| Crystal | Space group | System | Method | Remark | Result | measured |
|---|---|---|---|---|---|---|
| intermetallic WCo₄Ti₅ | P4/mmm | - | MS-PBEl | doubtful: it includes the strain energy of another functional's geometry | formation energy -0.30 eV/atom | - |
| In5 Li1 S4 Se4 | P-42m | +1% [110] uniaxial strain | r²SCAN | - | mean electron effective mass 0.19 m_e | - |
| L12 TiAl₃ | Pm-3m | - | r²SCAN | - | volume 15.5 Å³/atom | - |
| C₄H₄N₆S₂ | C2/c | pressure: 8 GPa | rVV10 | - | volume 9.1 Å³/atom | C4H4N6S2 (C2/c) at ambient pressure: volume = 11.82 Å³/atom (293 K, diffraction) |